Computed values

r2SCAN meta-GGA gives AlInSc2N4 in Pmmm, No. 47 (remark: doubtful: it includes the strain energy of another functional's geometry) a mixing energy relative to Sc3AlN4 and In3AlN4 in the Pmmm structure of 11.03 meV/atom.

GFN1-xTB (tight binding) gives Al4As3P in P-43m, No. 215 a K_0 of 69 GPa.

DFT-LDA gives Pb3CdSn2Te6 in Cmmm a DOS within ~0.4 eV of E_F of 0.123 states/eV per atom.

GGA-PBE gives MgSiN2 (magnesium silicon nitride) in P3m1, No. 156 a unit-cell edge length a of 3.108 angstrom, a cell length c of 5.303 angstrom, a volumetric mass density of 3.009 g/cm³, an average nearest-neighbour interatomic distance of 1.793 angstrom and a Mg–neighbour distance averaged over the 4 closest atoms of 2.019 angstrom. In experiments on MgSiN2 (Pna21), the density is 3.12 g/cm³ (X-ray density, X-ray powder diffraction).

RPBE predicts that the (100) surface of WMoSi4 in C2/m (7.8 Å film) has a work function φ of 4.39 eV.

r2SCAN+D4 predicts that the (311) surface of Mg in Fm-3m (5.4 Å film) has a calculated energy gap of 0.00 eV. When bulk Mg (P63/mmc) is measured, the band gap is 0 eV (a metal, no gap).

GGA-PBEsol gives substitutional nitrogen on the oxygen site (site 4 of 6) in MoW3O12 in P4, No. 75 (8.33% N doping) a cell spin magnetic moment of 1 μB and a largest single-site spin moment (m_max) of 0.392 μB.

vdW-DF-cx predicts that a neutral vacancy on the fluorine sublattice in AgAuF4 (silver tetrafluoroaurate) in I4/mcm, No. 140 (supercell size: 24 atoms, reference: pure elements) (remark: doubtful: it includes the strain energy of another functional's geometry) has a defect formation enthalpy ΔH_f of 2.91 eV.